Calculated properties

With LAK, we obtain for chalcopyrite zinc tin diarsenide a heat of formation of -0.27 eV/atom. As measured, it has a formation enthalpy of -58.6 kJ/mol.

With HSEsol, we obtain for yttrium nickel germanide (YNiGe$_3$) [Cmmm] a Debye characteristic temperature of 425 K. Experimentally, it has a Debye temperature of 236 K (from the heat capacity, on a single crystal).

With evGW0, we obtain for stibnite diantimony trisulfide (geometry: r2SCAN-rVV10) a calculated energy band gap of 1.97 eV. Measurements on it find a band gap of 1.7 eV (orthorhombic, 300 K).

Calculations on cerium monosulfide [Fm-3m] with DFT (r2SCAN) yield a mean atomic volume of 24.5 Å^3/atom. As measured, CeS (Fm-3m) has a volume of 24.11 Å³/atom (diffraction).

With DFT (r2SCAN), we obtain for C14 ScFe$_2$ [P6$_3$/mmc] a magnetic moment of 1.14 μB/atom. Measurements on it find a net moment of 0.967 μB/atom (at 4.2 K, by magnetometry).

Calculations on α-tin(II) oxide [P4/nmm] with rVV10 yield a calculated minimum direct band gap of 2.02 eV. When it is measured, the smallest direct gap is 2.27 eV.

With revPBE+D3, we obtain for CsCl-type caesium bromide [Pm-3m] a calculated energy band gap of 4.56 eV. When it is measured, the band gap is 7.3 eV.

With B3LYP, we obtain for epsilon-cobalt monosilicide an incompressibility of 198 GPa. As measured, it has a bulk modulus of 207 GPa.

With revPBE+D3, we obtain for orthorhombic silver metaniobate [Pbcm] a mean atomic volume of 12.3 Å^3/atom. When it is measured, the volume is 12.15 Å³/atom (292 K, diffraction).

With r²SCAN+D3, we obtain for rock-salt calcium monosulfide a heat of formation of -2.51 eV/atom. Experiment gives it a formation enthalpy of -473 kJ/mol (298 K).

With r²SCANh, we obtain for PbO [P4/nmm] a heat of formation of -1.22 eV/atom. As measured, it has a formation enthalpy of -217.3 kJ/mol (litharge, 298 K).

Calculations on B2 RhGa with DFT-PBE yield a cell parameter a of 3.036 Å. In experiments on it, a = 3.01 Å (CsCl type).

With HSEsol, we obtain for Ba3 Cl1 In1 S4 [I4/mcm] a calculated energy band gap of 3.77 eV.

Calculations on calcium titanosilicate [C2/c] with vdW-DF-cx yield a polycrystalline shear modulus G of 68.0 GPa, an isotropic Young's modulus of 174 GPa, a ν$_{iso}$ of 0.276, an elastic stiffness constant C$_{11}$ of 203 GPa, an elastic stiffness constant C$_{12}$ of 77.1 GPa and an elastic stiffness constant C$_{13}$ of 61.2 GPa.

With r²SCANh, we obtain for rock-salt calcium monoselenide a polycrystalline shear modulus G of 36.5 GPa, an isotropic Young's modulus of 88.9 GPa, a ν$_{iso}$ of 0.217, an elastic stiffness constant C$_{11}$ of 117 GPa, an elastic stiffness constant C$_{12}$ of 20.0 GPa and an elastic stiffness constant C$_{13}$ of 20.0 GPa.

Calculations on orthorhombic caesium lead bromide [Pnma] with DFT (r2SCAN) yield a mean atomic volume of 40.5 Å^3/atom. When it is measured, the volume is 39.66 Å³/atom (293 K, diffraction).